BeIn₂S₄ (I4̄2m)
functional: DD-RSH-CAM with spin-orbit coupling
calculated VBM–CBM gap: 3.26 eV

chalcopyrite CuGaS₂
functional: DFT (r2SCAN)
average volume per atom: 18.6 Å³ per atom
expt.: volume = 18.72 Å³/atom (diffraction)

Cs2TiBr6 (Fm-3m)
functional: r2SCAN+rVV10
calculated VBM–CBM gap: 1.80 eV
expt.: optical gap = 1.76 eV (diffuse reflectance)

K₂TiBr₆ (Fm3̄m)
functional: r2SCAN+rVV10
average volume per atom: 30.1 Å³ per atom

Ag₂SiS₃ (Cmc2₁)
functional: DFT (r2SCAN)
E_form: -0.46 eV/atom

BeGa₂Se₄ (I4̄2m)
functional: DFT (r2SCAN)
calculated VBM–CBM gap: 1.84 eV

Cs₂TiCl₆ (Fm3̄m)
functional: hybrid DFT (HSE06)
calculated VBM–CBM gap: 3.57 eV
expt.: Cs2TiCl6 (Fm-3m): optical gap = 2.54 eV (film, optical absorption onset)

K2PtCl6-type Rb₂HfCl₆
functional: hybrid DFT (HSE06)
calculated smallest valence-to-conduction band separation at the same k-point: 5.41 eV

Rb₂ZrBr₆ (Fm3̄m)
functional: r2SCAN+rVV10
average volume per atom: 33.1 Å³ per atom

chalcopyrite CuAlSe₂
functional: DFT (r2SCAN)
average volume per atom: 21.6 Å³ per atom
expt.: volume = 21.54 Å³/atom (diffraction)

chalcopyrite AgGaS₂ (I4̄2d)
functional: DD-r2SCANH with spin-orbit coupling
DD-r²SCANH direct–fundamental gap difference Eg,dir − Eg: 0.00 eV

MgIn2S4 (I-42m)
functional: DD-RSH-CAM with spin-orbit coupling
calculated DD-RSH-CAM minimum direct gap minus fundamental gap: 0.00 eV

K₂HfBr₆ (Fm3̄m)
functional: r2SCAN+rVV10
E_form: -1.81 eV/atom

NaBiSe₂ (R3̄m)
functional: r2SCAN+rVV10
calculated VBM–CBM gap: 1.46 eV

wurtzite-derived Mg₂PN₃
functional: DFT (r2SCAN)
remark: without LO-TO splitting
ω_max(Γ): 1002 cm⁻¹

CuIn₂Te₃I (Cm)
functional: r2SCAN+rVV10
average volume per atom: 33.8 Å³ per atom

Sr₂SbI (R3̄m)
functional: r2SCAN+rVV10
elastic shear modulus: 15.9 GPa
Young's modulus: 40 GPa

Ca2SbI (R-3m)
functional: r2SCAN+rVV10
calculated VBM–CBM gap: 1.39 eV

BeGa₂S₄ (I4̄2m)
functional: DFT (r2SCAN)
average volume per atom: 19.3 Å³ per atom

Heusler Co2MnSi (Fm-3m)
functional: DFT (r2SCAN)
compression modulus: 238 GPa

AgIn2Se3I (Cm)
functional: hybrid DFT (HSE06)
calculated smallest valence-to-conduction band separation at the same k-point: 1.36 eV

chalcopyrite AgGaSe₂ (I4̄2d)
functional: hybrid DFT (HSE06)
calculated VBM–CBM gap: 1.40 eV
expt.: band gap = 1.83 eV